rVV10 run on CoTeMoO6 in P21212 (remark: not the ground state) finished: V/N = 13 Å^3/atom; vs lab value: volume = 13.04 Å³/atom (298 K, diffraction)
PET-OMAD-S (machine-learned potential) run on Mg2CdN2 in I4/mmm, (110) surface, 4.4 Å film finished: E_surf = 0.7 J/m^2
hybrid DFT (HSE06) run on ordered Si3.5Ge1.5C2 in No. 1, point defect P_C (site 1 of 4), 1/8 substitution (remark: doubtful: the cell isn't fully relaxed) finished: density of states N(E) averaged over approximately EF ± 0.4 eV = 0.142 states/eV per atom
PBEsol+D3(BJ) run on GaAgMgBa in No. 160, neutral point defect Ba_i, cell size N_atoms = 32 finished: density of states N(E) averaged over approximately EF ± 0.4 eV = 0.632 states/eV per atom
hybrid DFT (HSE06) run on Rb2HOBr in No. 11, (100)-oriented surface, 13.1 Å slab finished: E_vac − E_CBM = 0.8 eV
TM run on rock-salt ScS in Fm-3m finished: density of states N(E) averaged over approximately EF ± 0.4 eV = 0.524 states/eV per atom
rVV10 run on Sc3S4 in No. 2, point defect Se_S (4-fold site), 1/16 substitution finished: density of states N(E) averaged over approximately EF ± 0.4 eV = 0.323 states/eV per atom
MACE-MPA-0 (machine-learned potential) run on Ga3ZnY4 in No. 44 finished: formation energy = -0.6 eV/atom
hybrid DFT (HSE06) run on Ti4Rh4As3P in P-43m finished: calculated energy band gap = 1.7 eV
DFT (r2SCAN) run on NaCuF3 in Pnma, (100) surface, 8.3 Å film finished: ionisation energy = 6.7 eV
DFT (PBEsol) run on ordered Ba0.5Ca1.5Ag2SeTeF2 in No. 107 finished: V/N = 20 Å^3/atom
DFT (PBEsol) run on GaZn2AuCa in No. 42 finished: V/N = 19 Å^3/atom
DFT (PBEsol) run on GaCuPdY3Mg3 in No. 143, neutral point defect Y_i, cell size N_atoms = 27 finished: density of states N(E) averaged over approximately EF ± 0.4 eV = 0.661 states/eV per atom
WC run on dinickel orthosilicate in No. 227, point defect H_O, dopant: H, 12.5% finished: net spin magnetization integrated over the cell = 7 μ_B, highest spin magnetic moment among all atomic sites = 1.606 μ_B
r2SCAN+D3(BJ) run on MoTaS4 in No. 187, point defect Cl_S (next to 3 Mo), 1/16 substitution finished: unit-cell parameter a = 3.255 Å, unit cell dimension c = 12.12 Å, average distance from the impurity site to the 3 nearest atoms = 2.498 Å, change in average atomic volume = -0.643 %
r2SCAN+D3(BJ) run on Sn2NbS6 in No. 148, neutral point defect Sn_i, 36 atoms per supercell, pure elements as reference finished: formation energy = -0.4 eV
hybrid DFT (HSE06) run on NiCo2Fe in No. 99, (110)-oriented surface, 3.5 Å slab (remark: doubtful) finished: workfunction = 4.2 eV
BEEF-vdW run on ordered In0.375Ga0.625Se0.625S0.375 in No. 156, point defect As_Se (site 5 of 5), 1/15 substitution (remark: doubtful: it includes the strain energy of another functional's geometry) finished: substitution energy = 1.8 eV
hybrid DFT (HSE06) run on VTi2Si6 in No. 21 finished: density of states N(E) averaged over approximately EF ± 0.4 eV = 0.276 states/eV per atom
r2SCAN+rVV10 run on FePt6Cu in P4/mmm, Co substituting for Fe, 1 in 4 finished: density of states N(E) averaged over approximately EF ± 0.4 eV = 0.774 states/eV per atom, spin polarization ratio near the Fermi energy = -5.57 %, net spin magnetization integrated over the cell = 16.87 μ_B, highest spin magnetic moment among all atomic sites = 3.548 μ_B
HISS run on Cr2CoSe4 in No. 12 finished: highest spin magnetic moment among all atomic sites = 3.259 μ_B
rMS-RPBEl run on Rb2GeClBr3 in No. 71 (remark: doubtful: it includes the strain energy of another functional's geometry) finished: formation energy = -1.3 eV/atom
DFT (r2SCAN) run on Al3Ag in No. 59, (010)-oriented surface, 6.0 Å slab finished: mean NN distance = 2.741 Å, z_max − z_min of the slab's atomic positions = 4.060 Å, shortest interatomic distance = 2.691 Å
DFT (PBEsol) run on Pd2Te3 in No. 12 finished: unit-cell parameter a = 6.977 Å, lattice constant b = 4.028 Å, unit cell dimension c = 16.55 Å, crystal density = 8.585 g/cm³, mean NN distance = 2.657 Å, mean Pd–neighbor distance (6 nearest neighbors) = 2.669 Å
DFT (PBEsol) run on Ru2Ni6InSi15 in Cm finished: unit-cell parameter a = 11.07 Å, lattice constant b = 7.740 Å, unit cell dimension c = 7.717 Å
SevenNet-0 (machine-learned potential) run on AlMnSi in No. 107 finished: V/N = 12 Å^3/atom
DFT (PBEsol) run on Pd2CoTi3 in No. 123, (110)-oriented surface, 7.9 Å slab finished: E_surf = 2.1 J/m^2
MS0 run on Co7Hf4Ge6 in No. 229, point defect Nb_Co (6-fold site), 1/14 substitution (remark: doubtful: it includes the strain energy of another functional's geometry) finished: substitution energy = 0.6 eV
DFT (PBEsol) run on lutetium oxysulphide in No. 164, point defect N_O, 1/12 substitution (remark: doubtful: the moment doesn't fit the electron count, so bands are partly filled on this k-mesh) finished: calculated largest Eg near the Fermi energy = 2.782 eV, calculated E_gap (HOMO-LUMO) = 0.000 eV; vs lab value: Lu2O2S (P-3m1): optical gap = 4.48 eV (at an unstated temperature, by diffuse reflectance, on a powder)
PBEsol+SOC run on PdCaSeO6 in No. 149, neutral point defect H_i, cell size N_atoms = 27 finished: net spin magnetization integrated over the cell = 0.995 μ_B, highest spin magnetic moment among all atomic sites = 0.547 μ_B, maximum absolute local orbital moment = 0.071 μ_B
DFT (LDA) run on Al3Ru2Mg in No. 123, (101)-oriented surface, 11.7 Å slab (remark: doubtful: it includes the strain energy of another functional's geometry) finished: E_surf = 2.4 J/m^2
HISS run on Ni7Ge2Si in No. 139, (100)-oriented surface, 3.6 Å slab finished: workfunction = 4.9 eV